Task: estimate the r²SCAN result for a (110) surface slab of Y-Ni-Zn compound Y2NiZn (≈10-Å-thick layer).
Answer: calculated VBM–CBM gap 0.00 eV

Task: estimate the PBEsol+DMFT result for the (100) surface plane of TbRu2P2 (terbium ruthenium phosphide) (space group I4/mmm) (6.0-Å-thick slab) (remark: 4f levels left out).
Answer: calculated VBM–CBM gap 0.00 eV

Q: What does N12 give for the Ti-Mo compound TiMo3 (space group Immm)?
A: The calculated VBM–CBM gap is 0.00 eV.

Q: What does HSE06 give for the Y-Ag-Cu compound YAgCu (space group I4mm)?
A: The calculated VBM–CBM gap is 0.00 eV.

Q: What does TM give for NiPO4 (nickel(III) phosphate) (space group I4_1md)?
A: The calculated VBM–CBM gap is 0.50 eV.

Task: estimate the HSE06 result for the (100) surface plane of Mo-Pt compound MoPt3 (space group I4/mmm) (3.9-Å-thick slab).
Answer: calculated VBM–CBM gap 0.00 eV

Task: estimate the HSE06 result for the (010) surface plane of ordered Mg0.25Zn0.75Se0.25Te0.75 (space group Cm) (6.4-Å-thick slab).
Answer: calculated VBM–CBM gap 3.01 eV

Task: estimate the HSE12s result for ordered AgCl0.5I0.25Br0.25 (space group I-4).
Answer: calculated VBM–CBM gap 2.77 eV

Q: What does HSE06 give for ordered PbSe0.5Te0.5 (space group Pmn2_1)?
A: The calculated VBM–CBM gap is 0.97 eV.
In experiments on PbSe0.5Te0.5 (alloy, Fm-3m), the band gap is 0.3 eV (300 K, optical gap).

Q: What does HSE12s give for the (110) surface of AlN (space group P42/mnm) (5.6 Å film)?
A: The calculated VBM–CBM gap is 3.09 eV.
In the lab, bulk AlN (hexagonal, P63mc) shows a band gap of 6.0 eV.

Task: estimate the HSE06 result for the (101) surface plane of Ag-Cu compound AgCu9 (space group P4/mmm) (10.2-Å-thick slab).
Answer: calculated VBM–CBM gap 0.00 eV

Q: What does sX-LDA give for the (100) surface plane of ordered BeHg0.5Zn1.5S3 (space group C2) (16.7-Å-thick slab)?
A: The calculated VBM–CBM gap is 2.88 eV.